When Sc6In2CN (space group Fm-3m) is calculated with PET-OMAD-S (machine-learned potential), the shear modulus (Hill average) is 82.84 GPa, the Young's modulus (Hill average) is 196.2 GPa, the highest zone-centre vibration of the computed cell is 524.2 cm⁻¹ and the energy of mixing from Sc3InN and Sc3InC in the Pm-3m structure is -12.13 meV/atom.
When HfZr<sub>3</sub>TiN<sub>5</sub> (space group Imm2, #44) is calculated with PET-MAD-S 1.6 (machine-learned potential), the shear modulus (Hill average) is 134.8 GPa, the Young's modulus (Hill average) is 334.9 GPa, the highest zone-centre vibration of the computed cell is 541.2 cm⁻¹ and the energy of mixing from HfZr4N5 and HfTi4N5 in the Immm structure is 22.83 meV/atom.
We ran DFT-PBEsol on Mg<sub>4</sub>ZrGeO<sub>8</sub> (space group I-4, #82) and found that its shear modulus (Hill average) is 27.90 GPa, its Young's modulus (Hill average) is 76.29 GPa, its highest zone-centre vibration of the computed cell is 762.7 cm⁻¹, its energy of mixing from Mg2GeO4 and Mg2ZrO4 in the I-42d structure is 18.43 meV/atom and its Poisson's ratio (Hill average) is 0.367.
When ordered InP<sub>0.25</sub>As<sub>0.75</sub> (space group Amm2, #38) is calculated with DFT-PBEsol (remark: doubtful), the shear modulus (Hill average) is 23.50 GPa, the Young's modulus (Hill average) is 62.12 GPa, the Poisson's ratio (Hill average) is 0.322, the Vickers hardness (empirical estimate) is 3.548 GPa, the longitudinal speed of sound in a polycrystal is 4.073 km/s and the transverse speed of sound in a polycrystal is 2.088 km/s.
We ran PET-OMAD-S (machine-learned potential) on Cd8S4Te3Se (space group P3m1) and found that its shear modulus (Hill average) is 12.67 GPa, its Young's modulus (Hill average) is 35.01 GPa, its elastic constant C11 is 67.88 GPa, its elastic constant C12 is 40.81 GPa, its elastic constant C13 is 36.38 GPa and its elastic constant C33 is 80.93 GPa.
We ran DFT-PBE on BaSrTiSnO<sub>6</sub> (space group Pmmm, #47) and found that its shear modulus (Hill average) is 92.44 GPa, its Young's modulus (Hill average) is 230.5 GPa, its highest zone-centre vibration of the computed cell is 727.6 cm⁻¹, its Poisson's ratio (Hill average) is 0.247, its longitudinal speed of sound in a polycrystal is 6.752 km/s and its transverse speed of sound in a polycrystal is 3.916 km/s.
When Bi<sub>4</sub>Se<sub>4</sub>I<sub>3</sub>Br (space group Pm, #6) is calculated with PET-OMAD-S (machine-learned potential), the shear modulus (Hill average) is 7.49 GPa, the Young's modulus (Hill average) is 19.28 GPa, the highest zone-centre vibration of the computed cell is 179.9 cm⁻¹, the Poisson's ratio (Hill average) is 0.287, the longitudinal speed of sound in a polycrystal is 1.881 km/s and the transverse speed of sound in a polycrystal is 1.028 km/s.
When Cs<sub>2</sub>Pb<sub>2</sub>BrCl<sub>5</sub> (space group I4/mmm, #139) is calculated with MACE-MPA-0+D3(BJ) (machine-learned potential), the shear modulus (Hill average) is 10.40 GPa, the Young's modulus (Hill average) is 27.13 GPa, the highest zone-centre vibration of the computed cell is 258.4 cm⁻¹, the Poisson's ratio (Hill average) is 0.305, the longitudinal speed of sound in a polycrystal is 2.989 km/s and the transverse speed of sound in a polycrystal is 1.584 km/s.
We ran DFT-PBEsol on SnGe<sub>2</sub>N<sub>4</sub> (space group I-42d, #122) and found that its shear modulus (Hill average) is 70.60 GPa, its Young's modulus (Hill average) is 181.2 GPa, its highest zone-centre vibration of the computed cell is 809.3 cm⁻¹, its energy of mixing from Sn3N4 and Ge3N4 in the I-43d structure is 12.83 meV/atom, its Poisson's ratio (Hill average) is 0.283 and its Vickers hardness (empirical estimate) is 10.66 GPa.
When Sb<sub>4</sub>SeS<sub>2</sub>Te<sub>3</sub> (space group P1, #1) is calculated with PET-OMAD-S+D3(BJ) (machine-learned potential), the shear modulus (Hill average) is 21.19 GPa, the Young's modulus (Hill average) is 55.24 GPa, the highest zone-centre vibration of the computed cell is 231.4 cm⁻¹ and the energy of mixing from Sb4S3Te3 and Sb4Se3Te3 in the P1 structure is 0.774 meV/atom.
When Cs<sub>2</sub>HfTiBr<sub>6</sub> (space group P-3m1, #164) is calculated with PET-OMat-S (machine-learned potential), the shear modulus (Hill average) is 7.37 GPa, the Young's modulus (Hill average) is 18.67 GPa, the highest zone-centre vibration of the computed cell is 204.2 cm⁻¹, the Poisson's ratio (Hill average) is 0.266, the longitudinal speed of sound in a polycrystal is 2.209 km/s and the transverse speed of sound in a polycrystal is 1.247 km/s.
We ran MACE-MPA-0 (machine-learned potential) on CoCu<sub>2</sub> (space group Fm-3m, #225) and found that its shear modulus (Hill average) is 4.10 GPa, its Young's modulus (Hill average) is 12.11 GPa, its elastic constant C11 is 94.54 GPa, its elastic constant C12 is 84.82 GPa and its elastic constant C44 is 3.66 GPa.
We ran DFT-PBEsol on BaCa2NBi (space group P4/mmm) (remark: doubtful) and found that its shear modulus (Hill average) is 36.13 GPa, its Young's modulus (Hill average) is 87.11 GPa, its Poisson's ratio (Hill average) is 0.206, its longitudinal speed of sound in a polycrystal is 4.226 km/s, its transverse speed of sound in a polycrystal is 2.573 km/s and its elastic Debye temperature is 282.7 K.
We ran MACE-MPA-0 (machine-learned potential) on La<sub>4</sub>Hf<sub>2</sub>ZrO<sub>12</sub> (space group R-3, #148) and found that its shear modulus (Hill average) is 70.95 GPa, its Young's modulus (Hill average) is 182.7 GPa, its elastic constant C11 is 287.5 GPa, its elastic constant C12 is 131.8 GPa, its elastic constant C13 is 90.11 GPa and its elastic constant C33 is 161.7 GPa.
We ran MACE-MPA-0 (machine-learned potential) on CdGa<sub>2</sub>O<sub>4</sub> (space group R3m, #160) and found that its shear modulus (Hill average) is 37.16 GPa, its Young's modulus (Hill average) is 100.9 GPa, its elastic constant C11 is 203.7 GPa, its elastic constant C12 is 102.6 GPa, its elastic constant C13 is 64.97 GPa and its elastic constant C33 is 191.3 GPa.
We ran SevenNet-0 (machine-learned potential) on Hf<sub>3</sub>Fe<sub>3</sub>PbGe<sub>2</sub> (space group P-62m, #189) and found that its shear modulus (Hill average) is 39.00 GPa, its Young's modulus (Hill average) is 103.9 GPa, its elastic constant C11 is 152.7 GPa, its elastic constant C12 is 74.19 GPa, its elastic constant C13 is 85.64 GPa and its elastic constant C33 is 129.6 GPa.
We ran GFN1-xTB (tight binding) on In<sub>2</sub>Ga<sub>5</sub>P<sub>7</sub> (space group Imm2, #44) and found that its shear modulus (Hill average) is 36.27 GPa, its Young's modulus (Hill average) is 93.06 GPa, its Poisson's ratio (Hill average) is 0.283 and its Vickers hardness (empirical estimate) is 5.477 GPa.
We ran SevenNet-l3i5 (machine-learned potential) on Ti2TaNbO8 (space group Pm) and found that its shear modulus (Hill average) is 78.29 GPa, its Young's modulus (Hill average) is 205.0 GPa and its highest zone-centre vibration of the computed cell is 632.7 cm⁻¹.
When Mg<sub>2</sub>Zn<sub>2</sub>SiGeO<sub>8</sub> (space group Imm2, #44) is calculated with SevenNet-l3i5 (machine-learned potential), the shear modulus (Hill average) is 79.02 GPa, the Young's modulus (Hill average) is 205.4 GPa, the highest zone-centre vibration of the computed cell is 759.4 cm⁻¹ and the energy of mixing from MgZnSiO4 and MgZnGeO4 in the Imma structure is 3.527 meV/atom.
When GaSb (F-43m) is measured, the shear modulus is 34 GPa (polycrystal, 298 K), the Young's modulus is 85 GPa (polycrystal, 298 K), the C11 is 88.5 GPa (ZnS type, single crystal, adiabatic), the C12 is 40.23 GPa (single crystal, 300 K), the C44 is 43.3 GPa (single crystal, 298 K, adiabatic) and the Poisson's ratio is 0.3 (sphalerite). We ran PET-MAD-S 1.6 (machine-learned potential) on zinc-blende GaSb (space group F-43m, #216) and found that its shear modulus (Hill average) is 28.73 GPa, its Young's modulus (Hill average) is 72.00 GPa, its elastic constant C11 is 74.48 GPa, its elastic constant C12 is 35.66 GPa, its elastic constant C44 is 37.37 GPa and its Poisson's ratio (Hill average) is 0.253.
When InGa<sub>5</sub>P<sub>6</sub> (space group Cm, #8) is calculated with MACE-MPA-0 (machine-learned potential), the shear modulus (Hill average) is 40.57 GPa and the Young's modulus (Hill average) is 103.7 GPa.
When LaCu<sub>3</sub>Pt<sub>2</sub> (space group P6/mmm, #191) is calculated with PET-OMat-S (machine-learned potential), the shear modulus (Hill average) is 46.97 GPa, the Young's modulus (Hill average) is 125.3 GPa, the elastic constant C11 is 179.4 GPa, the elastic constant C12 is 101.5 GPa, the elastic constant C13 is 86.49 GPa and the elastic constant C33 is 229.8 GPa.
When L12 AgPt<sub>3</sub> is calculated with EAM (force field), the shear modulus (Hill average) is 64.89 GPa, the Young's modulus (Hill average) is 179.6 GPa, the energy of mixing from Ag and Pt in the Fm-3m structure is 137.7 meV/atom, the Poisson's ratio (Hill average) is 0.384, the longitudinal speed of sound in a polycrystal is 4.245 km/s and the transverse speed of sound in a polycrystal is 1.843 km/s.
We ran MEAM (force field) on L12 Ni<sub>3</sub>Pd and found that its shear modulus (Hill average) is 78.47 GPa, its Young's modulus (Hill average) is 206.5 GPa, its elastic constant C11 is 251.8 GPa, its elastic constant C12 is 154.8 GPa, its elastic constant C44 is 108.3 GPa and its Poisson's ratio (Hill average) is 0.316.
We ran DFT-PBEsol on ordered InP<sub>0.6</sub>As<sub>0.4</sub> (space group R3m, #160) and found that its shear modulus (Hill average) is 29.32 GPa, its Young's modulus (Hill average) is 75.79 GPa, its elastic constant C11 is 106.4 GPa, its elastic constant C12 is 42.31 GPa, its elastic constant C13 is 34.20 GPa and its elastic constant C33 is 113.5 GPa.
We ran rigid-ion Morse (force field) on ordered Sn<sub>0.5</sub>Si<sub>0.5</sub>O<sub>2</sub> (space group Cmmm, #65) and found that its shear modulus (Hill average) is 118.3 GPa and its Young's modulus (Hill average) is 308.2 GPa.
When LiO<sub>4</sub>I (space group I4<sub>1</sub>/a, #88) is calculated with MACE-MPA-0+D3(BJ) (machine-learned potential) (remark: doubtful: it relaxed to a cell whose proportions differ from the given one's by over 8%), the shear modulus (Hill average) is 13.68 GPa, the Young's modulus (Hill average) is 35.01 GPa, the elastic constant C11 is 69.41 GPa, the elastic constant C12 is 32.30 GPa, the elastic constant C13 is 20.21 GPa and the elastic constant C33 is 19.32 GPa.
When TiPdSi2 (space group Pmc21) is calculated with MACE-MPA-0 (machine-learned potential), the shear modulus (Hill average) is 25.26 GPa and the Young's modulus (Hill average) is 67.93 GPa.
Experiment gives Nb2O5 (P2/m) a shear modulus of 58.5 GPa (polycrystal, 295 K, sonic resonance). Experiment gives Nb2O5 (phase not stated) a Young's modulus of 171 GPa (ceramic, 298 K, extrapolated to zero porosity). We ran DFT-PBE on Nb<sub>2</sub>O<sub>5</sub> (space group Pbam, #55) and found that its shear modulus (Hill average) is 20.06 GPa and its Young's modulus (Hill average) is 46.10 GPa.
We ran PET-OMAD-S (machine-learned potential) on K<sub>4</sub>Na<sub>4</sub>SiGe<sub>3</sub>As<sub>8</sub> (space group C2, #5) and found that its shear modulus (Hill average) is 7.52 GPa, its Young's modulus (Hill average) is 20.34 GPa, its highest zone-centre vibration of the computed cell is 379.4 cm⁻¹, its energy of mixing from KNaGeAs2 and KNaSiAs2 in the Ima2 structure is 0.368 meV/atom, its Poisson's ratio (Hill average) is 0.352 and its longitudinal speed of sound in a polycrystal is 3.165 km/s.
When Ca<sub>2</sub>SnP<sub>2</sub>Cl<sub>2</sub> (space group Pm, #6) is calculated with DFT (LDA), the shear modulus (Hill average) is 14.13 GPa and the Young's modulus (Hill average) is 37.49 GPa.
We ran SevenNet-l3i5+D3(BJ) (machine-learned potential) on SrSnO<sub>2</sub> (space group P2<sub>1</sub>/c, #14) and found that its shear modulus (Hill average) is 27.20 GPa, its Young's modulus (Hill average) is 69.25 GPa, its highest zone-centre vibration of the computed cell is 419.7 cm⁻¹, its Poisson's ratio (Hill average) is 0.273, its longitudinal speed of sound in a polycrystal is 3.883 km/s and its transverse speed of sound in a polycrystal is 2.170 km/s.